Calculated properties

crystal & space group & experiment & functional & volume [Å³/atom] \\
\hline
HfSnO4 & P2/c & - & r²SCAN & 12.1 \\
Zr$_{6}$CuPb$_{2}$ & P-62m, hexagonal & - & r²SCAN & 22.3 \\
CsGdCdTe3 & Cmcm & volume 37.29 Å³/atom (293 K, diffraction) & r²SCAN+rVV10 & 37.3 \\
MgPd6Tl & I4mm & - & r²SCAN & 15.9 \\